Calculated properties

compound	space group	system	theory	remark	result	observed
tetragonal FeNiGa<sub>2</sub>	P4/mmm, No. 123	Si incorporated on the Ga sublattice, 1 in 16	SevenNet-l3i5 (machine-learned potential)	-	substitution energy -0.40 eV	-
monoclinic Ca<sub>2</sub>N<sub>2</sub>I (010)	C2/c, No. 15	8.1 Å film	DFT-PBEsol	-	ionization potential (IP) 2.98 eV	-
tetragonal Ba<sub>2</sub>Rh<sub>3</sub>IrSn<sub>4</sub>	P-4m2, No. 115	Sb incorporated on the Sn sublattice (site 2 of 3), 1 in 16	r²SCAN+rVV10+SOC	doubtful: it includes the strain energy of another functional's geometry	substitution energy -0.23 eV	-
hexagonal perovskite Ba<sub>3</sub>LaRu<sub>2</sub>O<sub>9</sub>	-	-	r²SCAN+D3(BJ)	-	maximum local spin moment 1.538 Bohr magnetons	ordered moment 1.4 μB (6-layer polytype, for Ru, 1.6 K, neutron powder diffraction)
BaPtIn3	P4/nmm	(100) surface, 7.2 Å film	hybrid DFT (HSE06)	-	calculated electronic band gap 0.00 eV	-
monoclinic Ru<sub>4</sub>Ir<sub>3</sub>RhCo<sub>2</sub>	C2, No. 5	-	DFT-PBEsol	-	V/N 13.0 Å³/atom	-
orthorhombic Ba<sub>2</sub>Si (010)	Pnma, No. 62	5.3 Å film	WC	doubtful: it includes the strain energy of another functional's geometry	surface energy 0.50 J/m2	-
rhombohedral BaPtAl<sub>2</sub> (11-20)	R3m, No. 160	4.4 Å film	optB88-vdW	-	electronic DOS in a window of about ±0.2 eV centered on the Fermi energy 0.854 states/eV per atom	-
MgCu2SiS4	Pmn21	Lu substituting for Mg, 1 in 4	DFT-PBEsol	doubtful: the moment doesn't fit the electron count, so bands are partly filled on this k-mesh	calculated largest E<sub>g</sub> near the Fermi energy 1.607 eV; calculated highest occupied to lowest unoccupied eigenvalue gap 0.000 eV	undoped MgCu2SiS4 (Pmn21): optical gap 3.2 eV (at an unstated temperature, by diffuse reflectance)
VTaO4	P2/c	-	hybrid DFT (HSE06)	-	calculated highest occupied to lowest unoccupied eigenvalue gap 2.553 eV; maximum local spin moment 1.665 Bohr magnetons	-
CdHg4SSe4	I-4m2	(100) surface, 8.6 Å film	HISS	-	calculated minimum vertical band gap 1.715 eV	-
Cd3HgTe4	P3m1	(11-20) surface, 11.5 Å film	DFT (r2SCAN)	-	surface energy 0.21 J/m2	-
Ca4Bi2Sb	I-42d	-	r²SCAN+D3(BJ)	-	electronic DOS in a window of about ±0.4 eV centered on the Fermi energy 0.567 states/eV per atom	-
cubic double perovskite Ba<sub>2</sub>LuBiO<sub>6</sub>	-	neutral missing Ba atom, 30-atom cell, from the pure elements	r²SCAN+D3(BJ)	-	formation energy 10.15 eV	-
In2GaN3	P31m	neutral In-on-Ga antisite, 36-atom cell, from the pure elements	DFT-PBEsol	-	formation energy 1.10 eV	-
Ta2O5	Cmmm	Gd substituting for Ta, 1 in 12	DFT (r2SCAN)	-	total magnetization of the cell 5 Bohr magnetons; maximum local spin moment 6.715 Bohr magnetons	-
tetragonal YGaAl<sub>2</sub>	P4/mmm, No. 123	Si incorporated on the Al sublattice, 1 in 16	r²SCAN+SOC	-	electronic DOS in a window of about ±0.4 eV centered on the Fermi energy 0.327 states/eV per atom	-
monoclinic MgSnFeF<sub>6</sub>	C2, No. 5	-	hybrid DFT (HSE06)	-	cell length a 5.308 Å; b 9.542 Å; unit cell dimension c 5.129 Å; ρ 4.000 g/cm^3; average nearest-neighbor distance 2.023 Å; β angle of the conventional unit cell 90.58 deg	-
trigonal La<sub>3</sub>N<sub>2</sub>S	P-3m1, No. 164	-	SevenNet-0 (machine-learned potential)	without LO-TO splitting	highest phonon wavenumber at q = 0 (without LO–TO splitting) 291 cm^-1	-
monoclinic TiCu<sub>2</sub>Al<sub>3</sub>	Pm, No. 6	neutral missing Cu atom (9-fold site), 24-atom cell, from the pure elements	DFT (r2SCAN)	-	formation energy 0.92 eV	-
Hf<sub>2</sub>Co<sub>3</sub>Ge	-	(10-10)-oriented film, about 9 Å thick (on the ordered crystal's own axes), with Cu for the outermost Co	HISS	-	electronic DOS in a window of about ±0.2 eV centered on the Fermi energy 0.424 states/eV per atom	-
L21 Co<sub>2</sub>MnGa	-	Ru incorporated on the Ga sublattice, 1 in 8	DFT-PBEsol	-	electronic DOS in a window of about ±0.4 eV centered on the Fermi energy 0.687 states/eV per atom; spin polarisation of the electronic states near the Fermi level 46.64 %; total magnetization of the cell 37 Bohr magnetons; maximum local spin moment 2.811 Bohr magnetons	-
tetragonal MnFe<sub>2</sub>Ni<sub>3</sub> (100)	P4/nmm, No. 129	3.5 Å film	hybrid DFT (HSE06)	-	magnetic moment per atom 2.19 μB/atom	-
orthorhombic Ir<sub>2</sub>AuZn<sub>3</sub>	Cmmm, No. 65	neutral Au-on-Ir antisite defect, 24-atom cell, from the pure elements	DFT (r2SCAN)	-	formation energy 0.34 eV	-
tetragonal BaRh<sub>4</sub>Si<sub>4</sub>	I4/m, No. 87	Ge incorporated on the Si sublattice, 1 in 12	DFT-PBEsol	-	electronic DOS in a window of about ±0.4 eV centered on the Fermi energy 0.358 states/eV per atom	-
tetragonal Y<sub>2</sub>RuPt<sub>3</sub>Ga<sub>4</sub>	P-4m2, No. 115	neutral missing Ru atom, 40-atom cell, from the pure elements	r²SCAN+SOC	doubtful: it includes the strain energy of another functional's geometry	formation energy 0.39 eV	-
Fe4ZnGa	C2/m	(100) surface, 14.0 Å film	hybrid DFT (HSE06)	-	vacuum work function 3.80 eV	-
orthorhombic Y<sub>3</sub>GaSe<sub>2</sub> (010)	Immm, No. 71	11.5 Å film	r²SCAN+rVV10	-	vacuum work function 3.46 eV	-
tetragonal CaNiO<sub>3</sub> (100)	I4/mcm, No. 140	7.6 Å film	hybrid DFT (HSE06)	-	magnetic moment per atom 0.27 μB/atom	-
Ni2Si	P-62m	(10-10) surface, 5.5 Å film	hybrid DFT (HSE06)	-	calculated electronic band gap 0.00 eV	bulk Ni2Si (Pnma): band gap 0 eV (metallic, no gap)
trigonal Ca<sub>2</sub>CdO<sub>3</sub> (10-10)	P-3m1, No. 164	11.7 Å film	hybrid DFT (HSE06)	-	ionization potential (IP) 4.00 eV	-
2H delafossite CuAlO<sub>2</sub>	-	-	hybrid DFT (HSE06)	-	calculated largest E<sub>g</sub> near the Fermi energy 3.501 eV; calculated highest occupied to lowest unoccupied eigenvalue gap 3.501 eV	-